Q: What does DFT-HSE06 give for tetragonal Sc$_2$IrPd in P4/mmm, #123?
A: The compression modulus is 144 GPa.

Task: estimate the DFT-PBEsol result for trigonal Y$_3$AuAg$_2$ in P$\bar{3}$m1, #164.
Answer: density of states N(E) averaged over approximately E$_F$ ± 0.2 eV 0.662 states/eV per atom, polycrystalline shear modulus in the Voigt-Reuss-Hill approximation 32.40 GPa, modulus of elasticity (Hill average) 86.01 GPa, single-crystal elastic constant C11 130.2 GPa, single-crystal elastic constant C12 62.98 GPa and single-crystal elastic constant C13 57.20 GPa

Q: What does PET-OMat-S (machine-learned potential) give for trigonal In$_2$AlAsSb$_2$ in P3m1, #156?
A: The lowest zone-centre optic mode frequency (negative when imaginary) is 23.06 cm^-1.

Task: estimate the OFR2 result for Mg2Sc2Ni in I4/mmm (+2% biaxial strain in the (001) plane).
Answer: density of states N(E) averaged over approximately E$_F$ ± 0.2 eV 0.528 states/eV per atom, strain energy 4.980 meV atom⁻¹ and ⟨σ$_∥$⟩ (tension positive) 2.157 GPa

Task: estimate the PET-OMat-S (machine-learned potential) result for orthorhombic MnPt$_5$ in Cmmm, #65 ((010) in-plane biaxial strain of -1%).
Answer: strain energy 1.968 meV atom⁻¹ and ⟨σ$_∥$⟩ (tension positive) -2.191 GPa

Q: What does DFT-PBEsol give for rhombohedral Sr$_2$Cu$_3$Ge in R$\bar{3}$m, #166?
A: The cell volume per atom is 19 Å^3/atom.

Q: What does DFT-r2SCAN give for tetragonal HfIr$_2$In in P4/mmm, #123?
A: The cell volume per atom is 17 Å^3/atom.

Task: estimate the DFT-r2SCAN result for tetragonal FeCo$_2$PdN in P4/mmm, #123 (shear strain of +1.12% between the [110] and [001] directions).
Answer: mean nearest-neighbour distance 2.052 Å, min. N–1NN distance 1.884 Å and distance from N to its farthest first-shell neighbor 1.944 Å

Task: estimate the PET-OMAD-S+D3(BJ) (machine-learned potential) result for rhombohedral LiSbTe$_2$ in R$\bar{3}$m, #166 (remark: without LO-TO splitting).
Answer: ω$_{max}$(Γ) 269 cm^-1

Q: What does LDA (VWN) give for tetragonal Pd$_2$Ag$_2$Al in I4/mmm, #139?
A: The calculated VBM–CBM gap is 0.0 eV.

Task: estimate the DD-r²SCANH result for monoclinic TaNb$_3$N$_4$O$_4$ in Cm, #8.
Answer: calculated VBM–CBM gap 3.0 eV

Q: What does MACE-MPA-0 (machine-learned potential) give for 3R delafossite YCuO$_2$ ((11$\bar{2}$0) in-plane biaxial strain of -2%)?
A: The cell volume per atom is 16 Å^3/atom.

Q: What does MACE-MPA-0 (machine-learned potential) give for Si-III (uniaxial strain ε = +3% along [001]) (remark: without LO-TO splitting)?
A: The ω$_{max}$(Γ) is 320 cm^-1.
As measured, unstrained Si (diamond cubic, Fd-3m) has a highest zone-centre phonon of 520.4 cm⁻¹ (Raman spectroscopy).

Task: estimate the DFT-PBEsol result for CrB-type NbB (biaxially strained by +1.6% in the (001) plane, cell otherwise fixed) (remark: without LO-TO splitting).
Answer: ω$_{max}$(Γ) 616 cm^-1

Q: What does LAK give for 1T-MnO2 in P-3m1 (remark: doubtful: it includes the strain energy of another functional's geometry)?
A: The ΔE$_f$ is -2.0 eV per atom.
When MnO2 (phase not stated) is measured, the formation enthalpy is -520 kJ/mol (298 K).

Q: What does DFT-HSE06 give for CdSnAsSb in R3m (+1.5% uniaxial strain along [0001])?
A: The density of states N(E) averaged over approximately E$_F$ ± 0.2 eV is 0.017 states/eV per atom, the strain energy is 1.418 meV atom⁻¹ and the uniaxial stress (tension positive) is 0.944 GPa.